In4Te7Se3 [Pm] was studied in r2SCAN+rVV10, where its computed E_g^dir equals 1.40 eV. Ba2GaNbN4 [C2/c] was studied in HSE, where its computed E_g^dir equals 2.71 eV, its computed E_g^SOC equals 2.56 eV, its ρ_calc equals 4.89 g/cm3 and its E_hull (compound itself excluded from the hull) equals 195 meV per atom. Within HSE, O6Pt3Zn [#65] is found to have a computed E_g^dir of 1.28 eV and a computed E_g^SOC of 1.11 eV. GeSnTe5Zn3 [#160] was studied in HSE, where its computed E_g^dir equals 1.46 eV and its computed E_g^SOC equals 1.21 eV. iron dioxide [#136] was studied in r²SCAN, where its computed E_g^dir equals 1.21 eV. Within HSE, CuW2N3 [P-3m1] is found to have a computed E_g^dir of 0.12 eV. Within r²SCAN, silicon carbide [#164] is found to have a computed E_g^dir of 3.47 eV. As measured, SiC (cubic, F-43m) has a smallest direct gap of 6.0 eV (300 K). Within r²SCAN, hexagonal gallium nitride is found to have a computed E_g^dir of 2.35 eV. As measured, it has a band gap of 3.4 eV (wurtzite, optical).